{"compound": "CaGeO₃ perovskite", "space_group": "#62", "system": "-1.5% equibiaxial strain in (100)", "method": "PET-MAD-S 1.6 (machine-learned potential)", "average volume per atom [Å³/atom]": 10, "lab value": "unstrained CaGeO3 (Pnma): volume 10.32 Å³/atom (diffraction)"}